K6Co2O5 (P42/mnm): calculated and measured properties

### Volume
| source | value | notes |
|---|---|---|
| r2SCAN+U | 19.64 Å³/atom | calculated |
| PBE+U | 20.38 Å³/atom | calculated |
| r2SCAN+rVV10 | 19.12 Å³/atom | calculated |
| expt. | 19.91 Å³/atom | 293 K, diffraction |

### Lattice constant c
| source | value | notes |
|---|---|---|
| PBE+U | 11.99 Å | calculated |
| expt. | 11.844 Å | 293 K, diffraction |

### Lattice constant a
| source | value | notes |
|---|---|---|
| PBE+U | 6.647 Å | calculated |
| expt. | 6.612 Å | 293 K, diffraction |